DFT results

Formula  Symmetry  System  Functional  Remark  Result  expt.
GaAl₄PAs₄  R3m, #160  substitutional germanium impurity at the arsenic site (Ge(As)) (site 2 of 4), 1 in every 16 substituted  PBEsol  doubtful: the moment doesn't fit the electron count, so bands are partly filled on this k-mesh  net spin magnetisation per cell 0.556 Bohr magnetons; largest atomic spin magnetic moment 0.095 Bohr magnetons  -
hcp Ag  P63/mmc  (11-20) surface, 4.4 Å film  rev-vdW-DF2  doubtful: it includes the strain energy of another functional's geometry  E_surf 1.17 J/m^2  Ag (Fm-3m): mean surface energy = 1.14 J/m² (crystal-vapor)
MgIr₂Si  Fm3̄m, #225  -  optB88-vdW  -  DOS within ~0.4 eV of EF 0.481 states/eV per atom  -
Au  -  (110) surface plane, film 17.2 angstroms in thickness  r2SCAN  -  DOS within ~0.2 eV of EF 0.283 states/eV per atom  -
HfVO₄  Cmmm, #65  substitutional tantalum impurity at the hafnium site (Ta(Hf)), 1 in every 4 substituted  PBE  doubtful: it includes the strain energy of another functional's geometry  substitution energy E_sub 1.19 eV  -
rhombohedral InSe  -  2D sheet, 3 monolayers  LDA  -  E_vac − E_CBM 4.81 eV  InSe (layered, R3m): electron affinity = 4.45 eV (few layers)
HgTe  F4̄3m, #216  (110) surface plane, film 13.8 angstroms in thickness  HSE06  -  ionization potential 5.22 eV  HgTe (F-43m): ionisation energy = 5.5 eV (photoelectric threshold)
Sc₃Ga₂N₅  C2/m, #12  -  SevenNet-0 (machine-learned potential)  -  G_Hill 115.8 GPa; E_Hill 293.1 GPa  -
α-PbO  P4/nmm  -  rev-vdW-DF2  -  CBM effective mass 0.32 m₀  -
LiGaTe₂  R3m, #160  (112̄0) surface plane, film 4.3 angstroms in thickness  RPBE  -  ionization potential 5.67 eV  -
rutile TiO₂  -  substitutional fluorine impurity at the oxygen site (F(O)), 1 in every 16 substituted  PBEsol  -  calculated largest Eg near the Fermi energy 2.090 eV; calculated occupied-unoccupied gap 0.000 eV  undoped TiO2 (rutile, P42/mnm): band gap = 3.0 eV (bulk)
NdRh₂Si₂  I4/mmm, #139  (100) surface plane, film 4.1 angstroms in thickness  MACE-MPA-0 (machine-learned potential)  -  E_surf 1.54 J/m^2  -